PBE predicts that BiRuO<sub>3</sub> (No. 161) has a ΔE<sub>f</sub> of -0.93 eV atom⁻¹.
PBE+D3(BJ) gives BiNbAs₂Cl₂ (P6̄m2) a ΔE<sub>f</sub> of -0.21 eV atom⁻¹.
PET-OMAD-S (machine-learned potential) predicts that TaVN<sub>2</sub> (No. 187) has a ΔE<sub>f</sub> of -1.33 eV atom⁻¹.
r²SCAN predicts that Cd3Hg2S4Se (R3m) (remark: doubtful: it includes the strain energy of another functional's geometry) has a ΔE<sub>f</sub> of -0.54 eV atom⁻¹.
MACE-MPA-0 (machine-learned potential) predicts that TiAlCo<sub>4</sub> (No. 216) has a ΔE<sub>f</sub> of -0.31 eV atom⁻¹.
PBEsol gives a two-dimensional (2D) nanosheet of ordered HfS<sub>1.5</sub>Se<sub>0.5</sub> a ΔE<sub>f</sub> of -1.52 eV atom⁻¹.
PBE gives SrScCuS<sub>3</sub> (No. 63) (remark: doubtful: it includes the strain energy of another functional's geometry) a ΔE<sub>f</sub> of -1.61 eV atom⁻¹.
PET-OMat-S (machine-learned potential) predicts that In3GaNAs3 (R3m) has a ΔE<sub>f</sub> of 0.07 eV atom⁻¹.
r²SCAN predicts that Heusler NbRu<sub>2</sub>Al has a ΔE<sub>f</sub> of -0.76 eV atom⁻¹.
PW91 gives InGaSb2 (P3m1) a ΔE<sub>f</sub> of -0.12 eV atom⁻¹.
PBEsol predicts that CuBiPCl (Pmn21) has a ΔE<sub>f</sub> of -0.23 eV atom⁻¹.
PET-MAD-S 1.6 (machine-learned potential) gives MgZrH6 (R-3m) a ΔE<sub>f</sub> of -0.21 eV atom⁻¹.
PBE predicts that SnGe6C (P3m1) has a ΔE<sub>f</sub> of 0.41 eV atom⁻¹.
optB86b-vdW predicts that CoTi (No. 221) has a ΔE<sub>f</sub> of -0.42 eV atom⁻¹. Experimentally, it has a formation enthalpy of -82.6 kJ/mol (298 K, direct synthesis calorimetry).
MACE-MPA-0 (machine-learned potential) gives LaInSTe (No. 160) a ΔE<sub>f</sub> of -1.27 eV atom⁻¹.
optB88-vdW predicts that PaOBr3 (C2/m) (remark: doubtful: it includes the strain energy of another functional's geometry) has a ΔE<sub>f</sub> of -2.44 eV atom⁻¹.
TPSS predicts that NbMoAl<sub>10</sub> (No. 148) (remark: doubtful: it includes the strain energy of another functional's geometry) has a ΔE<sub>f</sub> of -0.25 eV atom⁻¹.
SevenNet-0 (machine-learned potential) gives Mn2FeNi9 (P4/mmm) a ΔE<sub>f</sub> of -0.06 eV atom⁻¹.
PBE predicts that Ba<sub>2</sub>SrTi<sub>3</sub>O<sub>9</sub> (No. 99) has a ΔE<sub>f</sub> of -3.10 eV atom⁻¹.
PBEsol predicts that WMoS<sub>3</sub>O (No. 74) has a ΔE<sub>f</sub> of -0.73 eV atom⁻¹.
MACE-MPA-0+D3(BJ) (machine-learned potential) predicts that ordered WS<sub>1.25</sub>Se<sub>0.75</sub> (No. 6) (Pm order with 45% unlike pairs) has a ΔE<sub>f</sub> of -0.80 eV atom⁻¹.
r²SCAN predicts that Cd<sub>2</sub>ZnSeTe<sub>2</sub> (No. 44) (remark: doubtful: it includes the strain energy of another functional's geometry) has a ΔE<sub>f</sub> of -0.59 eV atom⁻¹.
rev-vdW-DF2 predicts that MoReS3Se (P3m1) (remark: doubtful: it includes the strain energy of another functional's geometry) has a ΔE<sub>f</sub> of -0.64 eV atom⁻¹.
LDA gives ScInAlN<sub>3</sub> (No. 156) a ΔE<sub>f</sub> of -1.22 eV atom⁻¹.
PBEsol gives MgAl<sub>2</sub>TiO<sub>6</sub> (No. 148) a ΔE<sub>f</sub> of -3.01 eV atom⁻¹.
PBE gives Ba<sub>2</sub>BiTaO<sub>6</sub> (No. 148) a ΔE<sub>f</sub> of -2.53 eV atom⁻¹.
PBE+D3(BJ) gives TaW<sub>3</sub>S<sub>8</sub> (No. 25) a ΔE<sub>f</sub> of -1.00 eV atom⁻¹.
PBE+U gives NaCrVO5 (Pmn21) a ΔE<sub>f</sub> of -2.13 eV atom⁻¹.
optB86b-vdW predicts that NbWSSe<sub>3</sub> (No. 156) (remark: doubtful: it includes the strain energy of another functional's geometry) has a ΔE<sub>f</sub> of -0.78 eV atom⁻¹.
PET-OMAD-S (machine-learned potential) predicts that Lu2Sc2Si3 (P-6m2) has a ΔE<sub>f</sub> of -0.34 eV atom⁻¹.
PW91 predicts that Pt<sub>2</sub>Ni<sub>2</sub>GeSi<sub>3</sub> (No. 6) has a ΔE<sub>f</sub> of -0.50 eV atom⁻¹.
PBEsol gives Mn<sub>2</sub>CoAuSb<sub>2</sub> (No. 160) (remark: doubtful: it includes the strain energy of another functional's geometry) a ΔE<sub>f</sub> of 0.00 eV atom⁻¹.